Simulation summary

Task: estimate the MS2 result for GeSi2N4 [Pm] (+2% biaxial strain parallel to (001)).
Answer: mean electron effective mass 0.35 m_e

Q: What does PET-OMat-S (machine-learned potential) give for Cd2STe [P3m1] (+2% biaxial strain parallel to (0001)) (remark: without LO-TO splitting)?
A: The highest zone-center phonon frequency is 237 cm-1.

Q: What does PBE give for Cs2PbS3 [Cmcm] (remark: doubtful)?
A: The hole mass (harmonic mean over directions) is 0.812 m_e.

Q: What does rigid-ion Morse (force field) give for Ba2ZrTiO6 [Fm-3m] (+1% uniaxial strain along [110]) (remark: without LO-TO splitting)?
A: The highest zone-center phonon frequency is 850 cm-1.

Q: What does PBEsol give for Hf2Au [I4/mmm] (-0.75% biaxial strain in the (001) plane)?
A: The lowest optical phonon at the zone centre (negative if imaginary) is 88.02 cm⁻¹.

Q: What does SevenNet-0+D3(BJ) (machine-learned potential) give for HfZrTi2S8 [Cmm2]?
A: The lowest optical phonon at the zone centre (negative if imaginary) is -65.52 cm⁻¹.

Task: estimate the PBE result for Ru2Co [P-3m1].
Answer: net magnetic moment 0.4 μB/atom

Task: estimate the rev-vdW-DF2 result for Ge2Y2Te5 [P-3m1] (-1.5% biaxial strain parallel to (0001)).
Answer: lattice constant a 4.231 Å, lattice constant c 17.60 Å, density 5.849 g/cm³, mean distance to the nearest neighbour 2.974 Å, shortest distance from Ge to its first shell of neighbours 2.978 Å and longest distance from Ge to its first shell of neighbours 3.004 Å

Task: estimate the PBEsol result for HfCr3N4 [Pm-3m] (remark: not the ground state).
Answer: bulk modulus 259 GPa

Q: What does PET-MAD-S 1.6 (machine-learned potential) give for Pt3IrAl4 [R3]?
A: The volume is 14 Å³/atom.

Q: What does PBEsol give for Ta2Si3C5 [I-4m2] (+1.6% biaxial strain in the (001) plane)?
A: The lattice constant a is 3.237 Å, the lattice constant c is 22.99 Å, the density is 6.979 g/cm³, the mean distance to the nearest neighbour is 1.955 Å, the shortest distance from Ta to its first shell of neighbours is 2.067 Å and the longest distance from Ta to its first shell of neighbours is 2.078 Å.

In the lab, HMnO2 (Pnma) shows a volume of 8.72 Å³/atom (diffraction).
Q: What does PET-OMat-S (machine-learned potential) give for HMnO2 [P21/c]?
A: The volume is 9 Å³/atom.

Task: estimate the PBEsol result for Pb2SnSe3 [Immm].
Answer: density 7.702 g/cm³, mean distance to the nearest neighbour 3.002 Å, lattice constant a 4.274 Å, lattice constant b 6.051 Å, lattice constant c 12.84 Å and mean distance from the Se site to its 6 nearest neighbours 3.025 Å

Task: estimate the PBEsol result for CoCu [P3m1] (in the CoAl lattice).
Answer: mean distance to the nearest neighbour 2.490 Å and mean distance from the Cu site to its 12 nearest neighbours 2.628 Å

Q: What does CHGNet 0.3.0 (machine-learned potential) give for InGaTe2 [I4/mcm] (+2.4% biaxial strain parallel to (001))?
A: The volume is 33 Å³/atom.

Experiment gives unstrained NiTiO3 (R-3) a saturation moment per atom of 0.446 μB (in a saturating field, 1.5 K, pulsed-field magnetisation).
Q: What does PBE give for ilmenite NiTiO3 [R-3] (-1.2% biaxial strain parallel to (0001))?
A: The net magnetic moment is 0.4 μB/atom.